We ran HSE06 hybrid DFT on the V$_{\mathrm{Cd}}$[0] defect (site 1 of 3) in orthorhombic Rb$_{2}$Cd$_{5}$As$_{4}$ (space group Cmcm, No. 63) (44-atom supercell) and found that its calculated widest gap near the Fermi level is 0.345 eV and its calculated gap between filled and empty levels is 0.000 eV.

When monoclinic ordered Cd$_{0.5}$Zn$_{0.5}$Se$_{0.75}$Te$_{0.25}$ (space group Pm, No. 6) is calculated with r2SCAN+rVV10, the calculated widest gap near the Fermi level is 1.172 eV and the calculated gap between filled and empty levels is 1.172 eV.

We ran r2SCAN meta-GGA on the Hg$_{\mathrm{Bi}}$ defect in rhombohedral GeBi$_{2}$Te$_{4}$ (space group R$\bar{3}$m, No. 166) (1/8 substitution) and found that its calculated widest gap near the Fermi level is 0.927 eV and its calculated gap between filled and empty levels is 0.000 eV. Measurements on undoped GeBi2Te4 (R-3m) find a band gap of 0.2 eV (0 K).

When the Pb$_{\mathrm{Al}}$ defect in delafossite CuAlO$_{2}$ (space group R$\bar{3}$m, No. 166) (1/13 substitution) is calculated with OFR2, the calculated widest gap near the Fermi level is 1.285 eV and the calculated gap between filled and empty levels is 0.230 eV.

We ran r2SCAN meta-GGA on WZ GaAs and found that its calculated widest gap near the Fermi level is 0.973 eV and its calculated gap between filled and empty levels is 0.973 eV. Measurements on GaAs (F-43m) find a band gap of 1.42 eV (300 K, bulk).

When the Lu$_{\mathrm{Sn}}$ defect in rhombohedral CdSnO$_{3}$ (1/8 substitution) is calculated with HSE06 hybrid DFT, the calculated widest gap near the Fermi level is 2.473 eV, the calculated gap between filled and empty levels is 0.000 eV, the net spin moment of the cell is 1 μB and the largest spin moment on one atom is 0.099 μB. Experiment gives undoped CdSnO3 (ilmenite, R-3) a band gap of 3.07 eV.

We ran evGW0@r2SCAN on Fe substituting for Ga in hexagonal YGaO3 (space group P63cm) (1 in 6) (remark: doubtful) and found that its calculated widest gap near the Fermi level is 4.124 eV.

We ran vdW-DF-cx on Sc2GaAlN4 (space group Cm) and found that its calculated widest gap near the Fermi level is 2.235 eV and its calculated gap between filled and empty levels is 2.235 eV.

We ran DFT (PBEsol) on monoclinic ordered BeSnP$_{1.5}$As$_{0.5}$ (space group C2, No. 5) and found that its calculated widest gap near the Fermi level is 0.657 eV and its calculated gap between filled and empty levels is 0.657 eV.

We ran B3PW91 on the H$_{\mathrm{i}}$[0] defect in cubic Mg$_{6}$TiO$_{8}$ (space group Fm$\bar{3}$m, No. 225) (30-atom supercell) and found that its calculated widest gap near the Fermi level is 3.934 eV, its calculated gap between filled and empty levels is 0.000 eV, its net spin moment of the cell is 1 μB and its largest spin moment on one atom is 0.651 μB.

We ran r2SCAN meta-GGA on triclinic ordered In$_{0.8}$Ga$_{0.2}$P$_{0.4}$As$_{0.6}$ (space group P1, No. 1) and found that its calculated widest gap near the Fermi level is 0.428 eV and its calculated gap between filled and empty levels is 0.428 eV.

We ran r2SCAN+SOC on the Ga$_{\mathrm{P}}$ defect (site 3 of 4) in β-ZnP$_{2}$ (1/16 substitution) and found that its calculated widest gap near the Fermi level is 0.494 eV and its calculated gap between filled and empty levels is 0.494 eV. In the lab, undoped ZnP2 (P21/c) shows a band gap of 1.6 eV (a direct gap, at an unstated temperature, from exciton absorption spectra).